First-principles data

crystal & symmetry & method & result & experiment \\
\hline
Ga4P3SCl & Pmn21 & r²SCAN+D4 & minimum splitting between the top two valence bands near the VBM 0.20 eV; m_h* along the lightest direction 0.14 m₀; separation ΔE between the top valence band and the next lower band at the hole band edge 0.27 eV; average in-plane hole effective mass 0.22 m₀; splitting between the spin-up and spin-down conduction band minima 0.00 eV; abs(E_v↑ − E_v↓) 0.00 eV & - \\
GaGe3Te & R-3m & r²SCAN+D4 & minimum splitting between the top two valence bands near the VBM 0.00 eV; m_h* along the lightest direction 0.14 m₀; largest principal effective mass of holes 0.68 m₀; separation ΔE between the top valence band and the next lower band at the hole band edge 0.08 eV; mean effective mass m* of the heavier charge carrier 0.30 m₀; electron–hole directional contrast 48.4 & - \\
Cd7Se6Br2 & P-4m2 & r²SCAN+D4 & minimum splitting between the top two valence bands near the VBM 0.00 eV; m_h* along the lightest direction 0.71 m₀; largest principal effective mass of holes 18.46 m₀; separation ΔE between the top valence band and the next lower band at the hole band edge 0.00 eV; average in-plane electron effective mass 0.14 m₀ & - \\
Mn2CdBr6 & P-31m & r²SCAN+U+rVV10 & minimum splitting between the top two valence bands near the VBM 0.00 eV; m_h* along the lightest direction 2.38 m₀; separation ΔE between the top valence band and the next lower band at the hole band edge 0.00 eV & - \\
CuLuS2 & Pnma & r²SCAN+D4 & minimum splitting between the top two valence bands near the VBM 0.01 eV; m_h* along the lightest direction 0.75 m₀; largest principal effective mass of holes 1.67 m₀; separation ΔE between the top valence band and the next lower band at the hole band edge 0.08 eV; limited electron DOS mass 1.55 m₀ & - \\
HgCuSBr & Pmc21 & r²SCAN+D4 & minimum splitting between the top two valence bands near the VBM 0.00 eV; m_h* along the lightest direction 0.43 m₀; largest principal effective mass of holes 17.34 m₀; separation ΔE between the top valence band and the next lower band at the hole band edge 0.07 eV; maximum-to-minimum intralayer m_h* ratio 12.0; minimum in-plane hole mass m_h* 0.43 m₀ & - \\
BiLiS2 & Fd-3m & r²SCAN+D4 & minimum splitting between the top two valence bands near the VBM 0.00 eV; m_h* along the lightest direction 1.49 m₀; largest principal effective mass of holes 1.49 m₀; separation ΔE between the top valence band and the next lower band at the hole band edge 0.56 eV; m*_max (electrons and holes, all directions) 1.49 m₀ & - \\
CdSb2S3Br2 & P21/m & r²SCAN+D4 & minimum splitting between the top two valence bands near the VBM 0.06 eV; m_h* along the lightest direction 0.94 m₀; largest principal effective mass of holes 2.46 m₀; separation ΔE between the top valence band and the next lower band at the hole band edge 0.08 eV; in-plane electron mass anisotropy m*_max/m*_min 20.1; electron effective mass along the lightest in-plane direction 0.85 m₀ & - \\
HgCuSeBr & Pmma & r²SCAN+D4 & minimum splitting between the top two valence bands near the VBM 0.00 eV; m_h* along the lightest direction 0.93 m₀; largest principal effective mass of holes 28.44 m₀; separation ΔE between the top valence band and the next lower band at the hole band edge 0.15 eV; average in-plane electron effective mass 0.34 m₀ & - \\
RhFeO3 & R-3 & r²SCAN+U & minimum splitting between the top two valence bands near the VBM 0.00 eV; m_h* along the lightest direction 5.09 m₀; largest principal effective mass of holes 6.58 m₀; separation ΔE between the top valence band and the next lower band at the hole band edge 0.05 eV; splitting between the spin-up and spin-down conduction band minima 0.00 eV; abs(E_v↑ − E_v↓) 0.00 eV & - \\
Au2SO4 & Ccce & r²SCAN+D4 & minimum splitting between the top two valence bands near the VBM 0.59 eV; m_h* along the lightest direction 0.30 m₀; largest principal effective mass of holes 3.32 m₀; separation ΔE between the top valence band and the next lower band at the hole band edge 0.78 eV; average in-plane hole effective mass 0.45 m₀ & - \\
YTeBr & P21/m & r²SCAN+D4 & minimum splitting between the top two valence bands near the VBM 0.02 eV; m_h* along the lightest direction 0.38 m₀; largest principal effective mass of holes 8.84 m₀; separation ΔE between the top valence band and the next lower band at the hole band edge 0.12 eV; maximum-to-minimum intralayer m_h* ratio 3.7; minimum in-plane hole mass m_h* 0.38 m₀ & - \\
WSe4 & Cm & r²SCAN+D4 & minimum splitting between the top two valence bands near the VBM 0.12 eV; m_h* along the lightest direction 1.07 m₀; largest principal effective mass of holes 16.57 m₀; separation ΔE between the top valence band and the next lower band at the hole band edge 0.15 eV; average in-plane hole effective mass 1.11 m₀ & - \\
Cu3I2Cl & Imm2 & r²SCAN+D4 & minimum splitting between the top two valence bands near the VBM 0.01 eV; m_h* along the lightest direction 0.54 m₀; largest principal effective mass of holes 2.93 m₀; separation ΔE between the top valence band and the next lower band at the hole band edge 0.07 eV; m*_max (electrons and holes, all directions) 2.93 m₀; greater of the density-of-states masses m_de and m_dh 1.43 m₀ & - \\
CuSiSe2Br & Pmn21 & r²SCAN+D4 & minimum splitting between the top two valence bands near the VBM 0.81 eV; m_h* along the lightest direction 0.23 m₀; separation ΔE between the top valence band and the next lower band at the hole band edge 0.91 eV; maximum-to-minimum intralayer m_h* ratio 4.4; minimum in-plane hole mass m_h* 0.23 m₀ & - \\
Ga2S3 & R-3m & r²SCAN+D4 & minimum splitting between the top two valence bands near the VBM 0.05 eV; m_h* along the lightest direction 0.38 m₀; largest principal effective mass of holes 2.68 m₀; separation ΔE between the top valence band and the next lower band at the hole band edge 0.63 eV; average in-plane hole effective mass 2.68 m₀ & - \\
ordered HfSe1.5S1.5 & Pm & r²SCAN+D4 & minimum splitting between the top two valence bands near the VBM 0.23 eV; m_h* along the lightest direction 0.58 m₀; largest principal effective mass of holes 28.93 m₀; separation ΔE between the top valence band and the next lower band at the hole band edge 0.33 eV; average in-plane electron effective mass 0.19 m₀ & - \\
ordered BiI0.5Br0.5 & C2/m & r²SCAN+D4 & minimum splitting between the top two valence bands near the VBM 0.28 eV; m_h* along the lightest direction 0.47 m₀; largest principal effective mass of holes 1.98 m₀; separation ΔE between the top valence band and the next lower band at the hole band edge 0.39 eV; m*_max (electrons and holes, all directions) 4.71 m₀ & - \\
GaTeI & P3m1 & r²SCAN+D4 & minimum splitting between the top two valence bands near the VBM 0.00 eV; m_h* along the lightest direction 1.30 m₀; largest principal effective mass of holes 3.01 m₀; separation ΔE between the top valence band and the next lower band at the hole band edge 0.00 eV; average in-plane electron effective mass 0.13 m₀ & - \\
Li3H3O2 & P21/m & r²SCAN+D4 & minimum splitting between the top two valence bands near the VBM 1.02 eV; m_h* along the lightest direction 5.22 m₀; largest principal effective mass of holes 10.05 m₀; separation ΔE between the top valence band and the next lower band at the hole band edge 1.13 eV; maximum-to-minimum intralayer m_h* ratio 1.3; minimum in-plane hole mass m_h* 5.23 m₀ & - \\
β-GaS & P63/mmc & r²SCAN+D4 & minimum splitting between the top two valence bands near the VBM 0.97 eV; m_h* along the lightest direction 0.22 m₀; largest principal effective mass of holes 2.54 m₀; separation ΔE between the top valence band and the next lower band at the hole band edge 1.35 eV; average in-plane hole effective mass 2.54 m₀; splitting between the spin-up and spin-down conduction band minima 0.00 eV & - \\
2H-MoSe2 & - & r²SCAN+D4 & minimum splitting between the top two valence bands near the VBM 0.29 eV; m_h* along the lightest direction 0.91 m₀; largest principal effective mass of holes 1.34 m₀; separation ΔE between the top valence band and the next lower band at the hole band edge 0.70 eV; average in-plane hole effective mass 1.34 m₀ & MoSe2 (P63/mmc): hole mass = 0.6 m_e (monolayer, 80 K, micro-ARPES) \\